First-principles data

According to r2SCAN meta-GGA, CsTeSe3 in P2_1/c has a shear modulus G of 8 GPa and a modulus of elasticity in tension of 19 GPa.
According to r2SCAN meta-GGA, Nb2CH2 in P-3m1 has a B0 of 216 GPa.
At the r2SCAN meta-GGA level, Gd2ZrO5 in Pnma shows a density of 7.17 g/cm^3, a decomposition energy ΔEd (compound minus competing phases) of 63 meV atom⁻¹ and a cohesive energy of 7.19 eV per atom.
At the r2SCAN meta-GGA level, OsTe2 in Pa-3 shows a formation energy of -0.13 eV per atom.
At the r2SCAN meta-GGA level, the (101) face of Ca2CoGe2O7 in P-42_1m shows a surface energy γ of 0.86 J m⁻².
According to r2SCAN meta-GGA, the (201) face of uranium tetraboride in P4/mbm has a surface energy γ of 2.22 J m⁻².
According to r2SCAN meta-GGA, HfZn in Pnma has a magnetic moment of 0.00 Bohr magnetons per atom.
According to r2SCAN meta-GGA, ordered UGa0.5Al1.5 in R-3m has a density of 9.04 g/cm^3, a decomposition energy ΔEd (compound minus competing phases) of 6 meV atom⁻¹, a cohesive energy of 4.39 eV per atom and a D(EF) of 0.86 per eV per atom.
According to r2SCAN meta-GGA, Bi15PdV16O64 in Imm2 (remark: the magnetic order is undecided) has a magnetic moment of 0.01 Bohr magnetons per atom.
According to the study of a defect (r2SCAN, against HSE06's band edges, with one trapped carrier's self-interaction removed), the point defect Y_Hf in hafnium carbodiimide in Pbcn has a defect formation energy for a midgap Fermi level, minimized over the allowed atomic chemical potentials of 0.93 eV.
According to r2SCAN+U+rVV10, 4H-SrMnO3 in P63/mmc has a shear modulus G of 84 GPa and a modulus of elasticity in tension of 212 GPa.
According to r2SCAN+U+rVV10, the (112) face of scheelite-type europium(II) molybdate has a work function Φ of 4.09 eV.
At the r2SCAN meta-GGA level, the (10-14) surface of SrCu4As2 in R-3m shows a H adsorption energy (r2SCAN) of -0.32 eV, an energy of adsorption of CH3 (r²SCAN meta-GGA) of 0.64 eV and a r2SCAN adsorption energy of H relative to that of CH3 of -0.96 eV.
According to r2SCAN+U, Na12Co4(CO3)4(PO4)3(SeO4) in P1 (remark: the magnetic order is undecided) has a magnetic moment of 0.10 Bohr magnetons per atom.
At the HSE06 with spin-orbit coupling where it matters, at 300 K level, Ba4In6O13 in Iba2 shows an n-type DOS effective mass md* at the HSE06 level of 0.30 m_0.
According to r2SCAN meta-GGA, the (110) surface of VCr in Pm-3m has a work function Φ of 4.55 eV.
At the r2SCAN+rVV10 level, Ba3Sn2 in P4/mbm (remark: the magnetic order is undecided) shows a site magnetic moment (max.) of 0.08 Bohr magnetons, a net magnetization of 0.02 T and a spin polarization ratio at the Fermi energy (absolute value) of 28 %.
At the r2SCAN+rVV10 level, LaAg(CO3)2 in C2/c shows a volume per atom of 13.2 Å^3/atom.
At the r2SCAN meta-GGA level, ScMn2B2 in I4/mmm shows a volume per atom of 11.0 Å^3/atom.
According to r2SCAN meta-GGA, Li2BaPt3 in P6/mmm has a volume per atom of 18.0 Å^3/atom.
According to HSE06+D3, Cs2TeO4 in Pnma has a theoretical band-gap energy of 5.07 eV.
At the r2SCAN meta-GGA level, ScIn in P4/mmm shows a theoretical band-gap energy of 0.00 eV.
At the r2SCAN+rVV10 level, CuGaGeS4 in I-4 shows a formation energy of -0.58 eV per atom.
At the r2SCAN meta-GGA level, the (01-15) face of CrMo17N36 in R3m (no spin) (remark: may be polar) shows a surface energy γ of 2.64 J m⁻².
According to band alignment in G0W0 (on r2SCAN's bands), the (110) face of thallium fluoride in Pm-3m (remark: a learned potential puts a cut that couldn't be used 0.12 J/m² lower; the crystal distorts in a learned potential) has an IP (G0W0, most stable surface) of 6.24 eV and a G0W0 electron affinity of 3.56 eV.
At the r2SCAN+rVV10 level, PdSnF6 in R-3 shows a volume per atom of 13.5 Å^3/atom.
According to r2SCAN+rVV10, the (0001) face of Sr3Bi2Te2S4 in R-3m has a surface energy γ of 0.15 J m⁻².
According to r2SCAN meta-GGA, the (111) face of ZrPt2Cu in P4/mmm has a work function Φ of 4.48 eV.
At the HSE06 hybrid DFT level, cubic PbHfO3 in Pm-3m shows a theoretical minimum direct band gap of 3.51 eV. Experiment gives PbHfO3 (perovskite, Pbam) a band gap of 3.4 eV (optical measurement).
At the r2SCAN meta-GGA level, the point defect As_i in Hf3C2O in C2/m (remark: with one O atom pushed out of its site, with the framework broken) shows a binding energy of a single interstitial As atom of -2.29 eV.
At the r2SCAN+D4 level, As2Se3 in R-3m shows a volume per atom of 23.2 Å^3/atom. As measured, As2Se3 (P21/c) has a volume of 25.62 Å³/atom (diffraction).
According to r2SCAN+rVV10, CsLaZnTe3 in Cmcm has a B0 of 20 GPa.